Simulation summary

crystal & space group & system & theory & remark & resistivity ρ at 300 K [μΩ-cm] & experimental value \\
\hline
Zn2AgRu & P4/mmm, tetragonal & on the lattice of RuCuZn2 & r2SCAN & - & 5 & - \\
TiPtAl5 & P4/mmm & - & PBEsol & - & 29 & - \\
Zn2LaSrSi2 & P-3m1, trigonal & - & PBEsol & - & 62 & - \\
Hf2ScN3 & P-3m1, trigonal & - & PBEsol & - & 12 & - \\
TiNbW2N4 & Amm2 & - & PBEsol & - & 23 & - \\
Cu3Si & P4/mmm & - & PBEsol & - & 5 & Cu3Si (phase not stated): resistivity 53 μΩ cm (film, 293 K) \\
Zn2LaBaGe2 & P-3m1, trigonal & - & PBEsol & - & 95 & - \\
ScZr & Pmma, orthorhombic & 1 + 1 superlattice & r2SCAN & - & 79 & - \\
ZrSc2CdO & P4/mmm, tetragonal & on the lattice of MgSc2ZrO & r2SCAN & - & 34 & - \\
Nb2W4C3Si3 & P3m1, trigonal & - & PBEsol & - & 96 & - \\
Sn2Mo6O & Fm-3m, cubic & - & PBEsol & - & 148 & - \\
CaAl2Cu4 & I4/mmm & on the lattice of CaMg2Cu4 & PBEsol & - & 16 & - \\
PdNbGe & P63mc, hexagonal & - & PBEsol & doubtful & 136 & - \\
PdSc2Si2 & P4/mbm, tetragonal & - & PBEsol & - & 43 & - \\
NiRhSr & Imma, orthorhombic & - & r2SCAN & - & 23 & - \\
Mo2VN3 & R32, rhombohedral & - & r2SCAN & - & 16 & - \\
CdPd2Ca2 & Immm, orthorhombic & - & r2SCAN & - & 8 & - \\
Ti4CuAl3 & P4/mmm & - & r2SCAN & - & 25 & - \\
TiHfSi & Fmmm, orthorhombic & - & r2SCAN & - & 26 & - \\
ZnBaGe & P63/mmc, hexagonal & - & PBEsol & doubtful & 72 & - \\
CuAl & Pm & - & PBEsol & - & 9 & CuAl (C2/m): resistivity 8.7 μΩ cm (295 K) \\
W2VB2 & P4/mbm, tetragonal & - & r2SCAN & - & 19 & - \\
Nb4AuGaC2 & P-6m2 & - & r2SCAN & - & 29 & - \\
GaTi2C & R3m, rhombohedral & - & PBEsol & - & 14 & - \\